Calculations on ordered Sc0.5Ga0.5N (R-3m) (+0.8% uniaxial strain along [11-20]) with GGA-PBEsol yield a volume of 10.3 A^3/atom.
With HSE06, we obtain for Y2C electride (R-3m) (-1.6% biaxial strain in the (0001) plane) a volume of 22.5 A^3/atom. As measured, unstrained Y2C (R-3m) has a volume of 22.71 Å³/atom (diffraction).
Calculations on SnHgCu2Se2STe (Cm) with HISS yield a volume of 25.0 A^3/atom.
Calculations on Zn2CaSi (R-3m) with r2SCAN+SOC yield a volume of 19.9 A^3/atom.
With SCAN, we obtain for AlSH (P-6m2) a volume of 10.9 A^3/atom.
With HSE06, we obtain for K2InBiIBr5 (P1) a volume of 41.3 A^3/atom.
With BEEF-vdW, we obtain for Bi3Sb2Te (P-3m1) a volume of 34.2 A^3/atom.
Calculations on Al3Cu2AgZrSc2 (Amm2) with r2SCAN+SOC yield a volume of 17.3 A^3/atom.
Calculations on AlCuAg (P-6m2) with GGA-PBEsol yield a volume of 14.4 A^3/atom.
With TM, we obtain for RhKSe2 (R-3m) a volume of 22.5 A^3/atom.
Calculations on Cd5SeTe4 (R3m) (-1% biaxial strain in the (0001) plane) with PET-OMat-S (machine-learned potential) yield a volume of 34.6 A^3/atom.
Calculations on ordered Ga0.6Al0.4Sb (R3m) with GGA-PBEsol yield a volume of 28.8 A^3/atom.
With PET-MAD-S 1.6 (machine-learned potential), we obtain for ordered AcLuTe2.5S0.5 (Cm) (-0.8% biaxial strain in the (010) plane) a volume of 32.5 A^3/atom.
With GGA-PBEsol, we obtain for ordered Cd0.5Hg0.5Se (P3m1) (4 + 4 superlattice) a volume of 28.5 A^3/atom.
With r²SCAN, we obtain for cubic magnesium fluorozirconate a volume of 15.9 A^3/atom.
With PET-MAD-S 1.6 (machine-learned potential), we obtain for Sn3PdSr (Fmm2) a volume of 26.4 A^3/atom. In the lab, Sn3PdSr (I4mm) shows a volume of 25.77 Å³/atom (diffraction).
With GGA-PBEsol, we obtain for Nb4CN (Cmmm) a volume of 13.7 A^3/atom.
With LDA, we obtain for scheelite scandium orthovanadate a volume of 9.9 A^3/atom. Experiment gives ScVO4 (I41/amd) a volume of 11.79 Å³/atom (296 K, diffraction).
Calculations on ordered In0.25Al0.75P0.5Sb0.5 (C2) with MACE-MPA-0 (machine-learned potential) yield a volume of 26.0 A^3/atom.
With r2SCAN+SOC, we obtain for ordered Ba0.5Ca1.5La (P4/mmm) a volume of 44.5 A^3/atom.
Calculations on In2ScYN4 (P4mm) with AM05 yield a volume of 12.7 A^3/atom.
Calculations on SnTi2 (I4/mmm) with N12 yield a volume of 17.8 A^3/atom. Measurements on SnTi2 (P63/mmc) find a volume of 17.81 Å³/atom (diffraction).
With r²SCAN, we obtain for RhLa2Ca2 (P4/mmm) a volume of 36.8 A^3/atom.
With HSE06+D3(BJ), we obtain for WVS2Se2 (P3m1) a volume of 17.6 A^3/atom.
With MACE-MPA-0 (machine-learned potential), we obtain for palladium monogermanide (P213) a volume of 16.0 A^3/atom. In the lab, PdGe (Pnma) shows a volume of 15.75 Å³/atom (diffraction).
Calculations on Mg3AsBr3 (Pm) with GGA-PBEsol yield a volume of 30.8 A^3/atom.
Calculations on Ta3NbRh4 (I4/mmm) with GGA-PBEsol yield a volume of 15.4 A^3/atom.
Calculations on AgBa2O4 (I4/mmm) with r²SCAN yield a volume of 16.1 A^3/atom.
Calculations on 2H-CuYO2 (P63/mmc) (-1.6% uniaxial strain along [0001]) with r²SCAN yield a volume of 15.2 A^3/atom.
Calculations on HfZrSiGeO8 (I-4m2) with vdW-DF3-opt2 yield a volume of 11.4 A^3/atom.
Calculations on LaVO4 (I41/a) with r²SCAN yield a volume of 13.5 A^3/atom. When LaVO4 (P21/c) is measured, the volume is 13.90 Å³/atom (293 K, diffraction).
With vdW-DF-cx, we obtain for In2GeTe (I-42d) (-0.8% biaxial strain in the (001) plane) a volume of 33.1 A^3/atom.